First-principles data

formula  symmetry  system  functional  result  measured
BaSrMg2Si2  P4mm  -1.2% uniaxial strain along [100]  DFT-r2SCAN  average volume per atom 27.0 Å³ per atom  -
SnCoNb  P-62m  -  DFT-PBEsol  ΔEf -0.14 eV atom⁻¹  -
BiAu3Se4  I-42m  -  DFT-r2SCAN  ΔEf 0.01 eV atom⁻¹  -
Al3Cu2CoTiScLi  Pm  -  DFT-r2SCAN  bulk modulus B0 105 GPa  -
Ir3Co4  Immm  at 6 GPa  DFT-PBEsol  magnetic moment 0.53 μB per atom  -
Si5Ge6C  Pm  -  DFT-PBEsol  average volume per atom 19.5 Å³ per atom  -
AlAuPtY3Mg3  P-6  -  MACE-MPA-0 (machine-learned potential)  bulk modulus B0 65 GPa  -
Pd2B  Pnnm  -2.4% uniaxial deformation along [010]  DFT-PBEsol  average volume per atom 12.4 Å³ per atom  unstrained Pd2B (Pnnm): volume = 12.47 Å³/atom (diffraction)
Lu5CSe4  I4  in the La5CSe4 lattice  AM05  density of states N(E) averaged over approximately EF ± 0.2 eV 0.665 states/eV per atom  -
Mo3Ag  Pm-3n  -  SCAN+rVV10  density of states N(E) averaged over approximately EF ± 0.2 eV 0.733 states/eV per atom  -
ZrTa3Pt2Ge4  Cm  +1% uniaxial strain along [001], other dimensions held  DFT-PBEsol  density of states N(E) averaged over approximately EF ± 0.2 eV 0.376 states/eV per atom; strain energy Es 1.242 meV per atom; σ_uniaxial (tensile > 0) 2.430 GPa  -
In2Ga3As2Sb3  R3m  +1.6% biaxial strain in the (0001) plane  DFT-PBEsol  average volume per atom 29.2 Å³ per atom  -
AlLaGeN2O2  P3m1  -  DFT-HSE06  calculated energy band gap 1.83 eV  -
In5RhHf  P4/mmm  under 2 GPa  DFT-PBEsol  average volume per atom 20.7 Å³ per atom  -
ZnPd2Mg  P4/mmm  ordered, space group P4/mmm, 33% unlike pairs  DFT-HSE06  calculated energy band gap 0.00 eV  -
CoRhMnSi  F-43m  biaxial ε∥ = -2%, (001) plane  TM  calculated energy band gap 0.00 eV  -
C8H4N2  P21/c  under 2 GPa  TM  calculated minimum direct band gap 3.159 eV  -
ferroelectric lithium niobate  -  -  DFT-HSE06  calculated energy band gap 5.12 eV  band gap = 4.0 eV (approximate)
CdBH5  C2/c  biaxial ε∥ = -1%, (001) plane  SOGGA  average volume per atom 9.4 Å³ per atom  -
Ni5MgBaP2  P4/mmm  -  PET-MAD-S 1.6 (machine-learned potential)  average volume per atom 15.6 Å³ per atom  -
Ni2WVHf2Si6  Cm  -  DFT-r2SCAN  average V-site bond length (10 nearest neighbors) 2.558 angstrom  -
MnS6F2  C2/m  magnetic ordering: ferromagnetic  GW (G0W0@r2SCAN)  calculated energy band gap 3.03 eV  -
GaZnTi6  Pm-3  -  DFT-HSE06  calculated energy band gap 0.00 eV  -
Nb6Sc2AsP3  Amm2  -  DFT-r2SCAN  density of states N(E) averaged over approximately EF ± 0.4 eV 0.476 states/eV per atom  -